Computed values

We ran r2SCAN meta-GGA on monoclinic Ni2Ru2CoRh (Cm) (at 16 GPa) (remark: doubtful) and found that its volume is 11.6 Å³ per atom. We ran SevenNet-l3i5 (machine-learned potential) on ZrWCrC (P-6m2) and found that its volume is 14.1 Å³ per atom. We ran DFT (PBEsol) on K3SbO4 (P-43n) and found that its volume is 20.3 Å³ per atom. When chalcostibite CuSbS2 (at 4.5 GPa) is calculated with DFT (PBEsol), the volume is 18.8 Å³ per atom. In the lab, CuSbS2 (Pnma) at ambient pressure shows a volume of 20.69 Å³/atom (diffraction). We ran r2SCAN meta-GGA on tetragonal InSc5N6 (P4/mmm) and found that its volume is 11.7 Å³ per atom. We ran r2SCAN meta-GGA on orthorhombic Al2Ti (Pmmn) (biaxial ε∥ = -1.5%, (001) plane) and found that its volume is 16.0 Å³ per atom. In the lab, unstrained Al2Ti (Cmmm) shows a volume of 16.09 Å³/atom (diffraction). We ran DFT (PBEsol) on Hf3ScAs2 (P-4m2) and found that its volume is 18.4 Å³ per atom. We ran PET-OMat-S (machine-learned potential) on BaPdSi (P213) and found that its volume is 25.9 Å³ per atom. We ran SevenNet-l3i5 (machine-learned potential) on Ba7Y3O2 (Cmmm) and found that its volume is 41.1 Å³ per atom. We ran DFT (PBEsol) on Sn3Ge7Si2 (Cm) (-2% biaxial strain in the (010) plane) and found that its volume is 24.3 Å³ per atom. We ran DFT (PBEsol) on IrSn (Pm-3m) and found that its volume is 17.2 Å³ per atom. As measured, IrSn (P63/mmc) has a volume of 19.05 Å³/atom (diffraction). We ran DFT (PBEsol) on Ti2TaV3C4 (P-3m1) (at 8 GPa) and found that its volume is 10.9 Å³ per atom. When triclinic C18H18Br2N2O2 (P-1) is calculated with r2SCAN+D3(BJ)-ATM, the volume is 10.1 Å³ per atom. Measurements on it find a volume of 10.70 Å³/atom (296 K, diffraction). We ran r2SCAN+D4 on tetragonal Sr2CaPBi (P4/mmm) (at 1.5 GPa) and found that its volume is 34.4 Å³ per atom. We ran BEEF-vdW on rhombohedral ULi6O6 (R-3m) and found that its volume is 11.7 Å³ per atom. Measurements on it find a volume of 11.35 Å³/atom (diffraction). We ran mBEEF on tetragonal PbSeS (P4/mbm) and found that its volume is 25.9 Å³ per atom. When double perovskite Ba2FeMoO6 (Fm-3m) is calculated with DFT (PBEsol), the volume is 12.9 Å³ per atom. Measurements on it find a volume of 13.13 Å³/atom (diffraction). When monoclinic PtV5 (C2/m) is calculated with r2SCAN meta-GGA, the volume is 13.4 Å³ per atom. We ran HSE06+D3 on monoclinic HSbSe2 (C2/m) and found that its volume is 24.2 Å³ per atom. We ran DFT-LDA on hexagonal AuNaS (P63/mmc) and found that its volume is 19.6 Å³ per atom. When monoclinic PbHgSSe (P2/m) (at 6 GPa) is calculated with PET-MAD-S 1.6 (machine-learned potential), the volume is 23.1 Å³ per atom. We ran DFT (PBEsol) on cubic Co3CrS4 (P-43m) (biaxial ε∥ = +1%, (001) plane) and found that its volume is 16.2 Å³ per atom. When monoclinic SnCdPb2Se2S2 (Pm) is calculated with DFT (PBEsol), the volume is 24.9 Å³ per atom. When cubic Sr3BaO4 (Pm-3m) is calculated with optB88-vdW, the volume is 18.6 Å³ per atom. When KBiSTe (R3m) (R3m order with 50% unlike pairs) is calculated with PET-OMAD-S+D3(BJ) (machine-learned potential), the volume is 29.1 Å³ per atom. We ran MACE-MPA-0 (machine-learned potential) on MgHg2ZnTe4 (I-4) and found that its volume is 34.5 Å³ per atom. When SrNiGa6 (P4/mmm) is calculated with MACE-MPA-0 (machine-learned potential), the volume is 19.2 Å³ per atom. We ran PET-OMat-S (machine-learned potential) on rhombohedral Sn6AgPd (R-3) and found that its volume is 25.7 Å³ per atom. We ran SevenNet-0 (machine-learned potential) on tetragonal CuLuSb2 (P4/nmm) and found that its volume is 22.2 Å³ per atom. We ran PET-OMat-S (machine-learned potential) on monoclinic Sc4AsP3S8Se8 (C2) and found that its volume is 26.2 Å³ per atom. When monoclinic PdS5 (C2/m) is calculated with TM, the volume is 19.4 Å³ per atom. When rhombohedral Al5In2P6As (R3m) (biaxial ε∥ = -0.75%, (11-20) plane) is calculated with PET-OMAD-S (machine-learned potential), the volume is 21.9 Å³ per atom.